First-principles data

Task: estimate the MACE-MPA-0+D3(BJ) (machine-learned potential) result for YLuAl2O6 (P-3m1) (-0.8% biaxial strain in the (10-10) plane).
Answer: volume 11 Å³ per atom

As measured, unstrained TeO3 (R-3c) has a volume of 11.35 Å³/atom (diffraction).
Q: What does SevenNet-0 (machine-learned potential) give for TeO3 (R-3c) (-4.5% biaxial strain in the (0001) plane)?
A: The volume is 11 Å³ per atom.

Q: What does PET-MAD-S 1.6 (machine-learned potential) give for Sn3GeO8 (Cmmm) (-2% uniaxial strain along [001])?
A: The volume is 11 Å³ per atom.

Task: estimate the r2SCAN meta-GGA result for CuZrSi2 (P4/nmm) (-3% biaxial strain in the (001) plane).
Answer: volume 15 Å³ per atom

Q: What does PET-OMAD-S (machine-learned potential) give for BiInNi2 (Pmn21) (+3% biaxial strain in the (010) plane)?
A: The volume is 17 Å³ per atom.

Q: What does DFT (PBE) give for InAlN2 (Pna21)?
A: The volume is 13 Å³ per atom.

Task: estimate the PW91 result for GaAlP2 (P3m1).
Answer: volume 21 Å³ per atom

Measurements on Sb2SeTe2 (R-3m) find a volume of 30.32 Å³/atom (302 K, diffraction).
Task: estimate the PET-MAD-S 1.6+D3(BJ) (machine-learned potential) result for Sb2SeTe2 (R3m).
Answer: volume 31 Å³ per atom

Q: What does PET-MAD-S 1.6 (machine-learned potential) give for BeCd4Zn3Te8 (Pm) (-2% biaxial strain in the (100) plane)?
A: The volume is 30 Å³ per atom.

Experiment gives In2ZnSe4 (I-4) a volume of 26.60 Å³/atom (diffraction).
Task: estimate the DFT (PBEsol) result for In2ZnSe4 (Fmm2).
Answer: volume 27 Å³ per atom

Task: estimate the DFT (PBE) result for ZnMgHg2Cd6Te10 (Pm) (+1% biaxial strain in the (001) plane).
Answer: volume 36 Å³ per atom

Task: estimate the SevenNet-0 (machine-learned potential) result for Mg5ZnS6 (C2/m) (-2% uniaxial strain along [100]).
Answer: volume 17 Å³ per atom